Calculated properties

- orthorhombic CaNi2P4 [Fddd]: GGA-PBEsol density of states N(E) averaged over approximately EF ± 0.4 eV 0.385 states/eV per atom
- trigonal Ga2SrYZn2 (11-20) surface [P-3m1], 6.7 Å film: r²SCAN average nearest-neighbor distance 2.767 Å, slab thickness between the outermost nuclei 4.752 Å, shortest nearest-neighbor distance 2.541 Å
- tetragonal Ca2SrZn2 [P4/mbm]: GGA-PBEsol density of states N(E) averaged over approximately EF ± 0.4 eV 0.808 states/eV per atom
- trigonal AsHf4PSb2 [P-3m1], neutral As(i), 32-atom cell, from the pure elements: SCAN (remark: doubtful: it includes the strain energy of another functional's geometry) formation energy 3.02 eV
- rhombohedral HgS2Zn (11-20) surface [R3m], 5.9 Å film: LDA conduction band minimum below the vacuum level 4.28 eV
- orthorhombic Ca2Ir3P4Rh [C222], As(P) (site 1 of 3), 1 in 12: MACE-MPA-0 (machine-learned potential) substitution energy E_sub 0.82 eV
- MgZnS2 [I-42d]: r²SCAN a-axis lattice constant 5.538 Å, c-axis length 11.01 Å, density 3.026 g/cm³, average nearest-neighbor distance 2.369 Å, shortest nearest-neighbor distance 2.345 Å
- tetragonal La2S2ScTe2 [I4/mmm]: r²SCAN computed band gap 0.00 eV
- monoclinic Ge5Sn [P21/m], Ga(Sn), 1 in 8: MACE-MPA-0 (machine-learned potential) substitution energy E_sub -0.14 eV
- monoclinic O8Si3Zn2 [C2/m], N(O) (site 1 of 4), 1 in 24: vdW-DF-cx (remark: doubtful: it includes the strain energy of another functional's geometry) substitution energy E_sub 4.11 eV
- tetragonal MoRu2Si (110) surface [P4/mmm], 4.0 Å film: HSE06 computed band gap 0.00 eV
- trigonal In3P2Sb [P3m1]: rev-vdW-DF2 computed gap between the highest occupied and lowest unoccupied levels 0.000 eV
- TiGa3O6 [R3]: PBEsol+DMFT largest long-lived d-shell local moment in the paramagnetic state 0.962 Bohr magnetons, largest instantaneous d-shell moment m_inst 1.312 Bohr magnetons
- WRh3 [P63/mmc], Ru substituting for Rh, 1 in 18: GGA-PBEsol density of states N(E) averaged over approximately EF ± 0.4 eV 0.672 states/eV per atom
- orthorhombic Pb5SSe4 [Immm]: HSE06 computed band gap 0.79 eV
- hexagonal BCa3O3P [P63/mmc], Se(P), 1 in 6: r²SCAN a-axis lattice constant 5.059 Å, c-axis length 11.89 Å, mean dopant-site bond length (CN = 8) 3.190 Å, volume change per atom 0.468 %
- Sc3GaAl2N6 [Pm], neutral N interstitial, 24-atom cell: r²SCAN maximum host-atom displacement 0.593 Å
- hexagonal BaBiPt [P63/mmc]: r²SCAN atomic volume 31.6 Å³ per atom
- hexagonal Cu4Si2Ti3 [P-62m]: GGA-PBEsol (remark: without LO-TO splitting) highest optical phonon frequency at Γ 389 1/cm
- rhombohedral GeHgO3 [R-3c]: r²SCAN atomic volume 10.7 Å³ per atom
- monoclinic HfNiSi2Ta (010) surface [C2/m], 3.8 Å film: GGA-PBEsol γ_surf 2.54 J/m^2
- tetragonal GeHoTi [P4/nmm]: GGA-PBEsol atomic volume 20.4 Å³ per atom [measured: volume 20.34 Å³/atom (diffraction)]
- Mg3BN3 [P4/mmm]: optB88-vdW (remark: doubtful: it includes the strain energy of another functional's geometry) E_f -0.96 eV atom⁻¹
- cubic GeIrV6 [Pm-3], Al(Ge), 1 in 4: BEEF-vdW density of states N(E) averaged over approximately EF ± 0.4 eV 1.073 states/eV per atom